Simulation summary

We ran PET-OMAD-S (machine-learned potential) on trigonal Ga2AsSb [#156] and found that its formation energy is -0.18 eV/atom.

We ran DFT-PBEsol on the (110) surface of Fe2NiSi [F-43m] (3.9 Å film) and found that its work function is 4.86 eV.

We ran revPBE+D3(BJ) on an isolated sheet of ε-gallium monoselenide (2L) and found that its ionization potential is 5.36 eV. Measurements on GaSe (P-6m2) find an ionisation energy of 5.4 eV (ultraviolet photoemission in ultrahigh vacuum).

When a (110) slab of CdTe (cadmium(II) telluride) (thickness of about 9 Å, with substitution of the outermost Te by Se) is calculated with DFT (LDA), the ionization potential is 5.67 eV.

When a tetragonal Ru2CoPtAl4(110) slab [#123] (d_slab = 6.3 Å) is calculated with PET-OMat-S (machine-learned potential), the surface energy is 1.86 J/m2.

We ran DFT-PBE on orthorhombic TiPtSi2 [#31] and found that its density of states within about 0.2 eV of the Fermi level is 0.373 states/eV per atom.

We ran DFT-PBEsol on substitutional Al on the Si site (Al_{Si}) (site 4 of 4) in monoclinic SnSi4C3Ge2 [#8] (1/12 substitution) and found that its lattice constant a is 5.934 Å, its lattice constant b is 3.426 Å, its lattice constant c is 15.03 Å, its mean distance from the doped site to its nearest neighbour is 1.959 Å and its change in volume per atom is -0.149 %.

We ran DFT (LDA) on the (001) surface of cubic PdAs2 (palladium diarsenide) [#205] (d_slab = 11.9 Å) and found that its surface energy is 1.09 J/m2.

We ran DFT-PBEsol on substitutional Si on the Al site (Si_{Al}) in tetragonal TiCuAl4 [#139] (1/16 substitution) (remark: doubtful) and found that its density of states within about 0.4 eV of the Fermi level is 0.663 states/eV per atom.

When substitutional Se on the Sb site (Se_{Sb}) in orthorhombic Al4As3Sb [#25] (1/4 substitution) is calculated with TPSS, the calculated widest gap near the Fermi level is 1.023 eV and the calculated gap between filled and empty levels is 0.000 eV.

When an orthorhombic Ru2Pt(001) slab [#71] (d_slab = 4.1 Å) is calculated with DFT-PBEsol, the density of states within about 0.2 eV of the Fermi level is 1.734 states/eV per atom.

We ran DFT-r2SCAN on tetragonal Mn2PtNi5 [#123] and found that its lattice constant a is 3.635 Å and its lattice constant c is 7.201 Å.